Q: What does PBE give for Ag2GaAlO4 (P2/m) (at 7.5 GPa) (remark: doubtful)?
A: The harmonic mean of the directional hole effective masses is 0.709 mₑ.

Task: estimate the PBEsol result for strontium titanium bismuth oxide (Sr₂TiBiO₆) (Fm3̄m).
Answer: atomic volume 13.9 Å³ per atom

Task: estimate the PBE+D3(BJ) result for tin nitride (Sn₂N) (I4₁/amd).
Answer: atomic volume 18.8 Å³ per atom

Task: estimate the LDA result for Cd₄TeS₃ (P4̄3m).
Answer: effective mass of electrons 0.07 mₑ

Task: estimate the PBEsol result for BaAg2As2 (I4/mmm) (+4.5% uniaxial strain along [100]).
Answer: c 10.88 Å, ρ 7.245 g/cm^3, avg. NN distance r_NN 2.807 Å, shortest As–X distance (X in the first shell) 2.589 Å, longest As–X distance (X = first-shell neighbor) 2.741 Å and average transverse strain -1.290 %
In experiments on unstrained BaAg2As2 (I4/mmm), a = 4.603, c = 10.867 Å (295 K, diffraction).

Q: What does PBEsol give for Ge₃Si (P3m1)?
A: The atomic volume is 22.0 Å³ per atom.

Task: estimate the MACE-MPA-0+D3(BJ) (machine-learned potential) result for BaS2 (I4/mmm) (remark: doubtful: it relaxed to a cell whose proportions differ from the given one's by over 8%).
Answer: lowest zone-center optical phonon frequency (negative if imaginary) -50.89 cm-1

Task: estimate the r2SCAN result for bcc Li.
Answer: atomic volume 21.1 Å³ per atom
Measurements on Li (Im-3m) find a volume of 21.63 Å³/atom (293 K, diffraction).

Task: estimate the HSE06 result for a sheet of InB2N3 (+1.5% uniaxial strain in its plane, at right angles to a shortest lattice vector).
Answer: electron affinity 1.59 eV

Task: estimate the rSCAN result for Rb₆SbPTe₈ (Amm2).
Answer: calculated band-gap energy 0.62 eV

Q: What does AM05 give for magnesium tin nitride (MgSnN₂) (R3̄m)?
A: The atomic volume is 15.3 Å³ per atom.

Task: estimate the r2SCAN result for LiCu2F5 (Cmcm) (+2.4% uniaxial strain along [001]).
Answer: magnetic moment per atom 0.25 μ_B/atom

Q: What does MACE-MPA-0 (machine-learned potential) give for GeSi3O8 (C2) (at 9 GPa)?
A: The atomic volume is 11.7 Å³ per atom.

Task: estimate the PBE result for CdGeN₂ (P3m1).
Answer: enthalpy of formation 0.23 eV per atom

Q: What does PBE give for YInB₂N₄ (Cm)?
A: The atomic volume is 12.8 Å³ per atom.

Q: What does PBEsol give for Ga₂ScBN₄ (Cm)?
A: The lattice parameter a is 11.26 Å, the unit-cell parameter b is 3.089 Å, the c is 5.353 Å, the ρ is 4.953 g/cm^3, the avg. NN distance r_NN is 1.768 Å and the angle between the a and c axes of the conventional cell is 115.2 degrees.

Q: What does PBEsol give for EuIn₂SiGe (I4mm)?
A: The magnetic moment per atom is 1.38 μ_B/atom.

Task: estimate the PBEsol result for the Mn-Co-Pd compound Mn₅Co₄Pd (P4/mmm).
Answer: atomic volume 11.8 Å³ per atom

Task: estimate the PBEsol result for Nb₄AsP₃ (Pmm2).
Answer: N(E) within ~0.4 eV of E_F 0.255 states/eV per atom

Q: What does vdW-DF-C09 give for Mo₃VSe₄Te₄ (Cm) (-0.5% uniaxial strain along [100])?
A: The N(E) within ~0.4 eV of E_F is 0.439 states/eV per atom.

Q: What does HSE06 give for gallium aluminum arsenide (GaAlAs₂) (P3m1)?
A: The calculated band-gap energy is 1.42 eV.

Task: estimate the HSE06@PBE result for yttrium gallium aluminum nitride (YGaAlN₃) (Imm2).
Answer: calculated minimum direct band gap 2.412 eV

Q: What does PBE give for aluminum gallium phosphide (AlGaP₂) (P3m1) (+2% biaxial strain in the (0001) plane, other dimensions held)?
A: The avg. NN distance r_NN is 2.408 Å, the shortest Al–X distance (X in the first shell) is 2.406 Å and the longest Al–X distance (X = first-shell neighbor) is 2.412 Å.

Task: estimate the PBEsol result for Ti4MoN5 (R-3m) (-1.5% uniaxial strain along [0001]).
Answer: atomic volume 9.4 Å³ per atom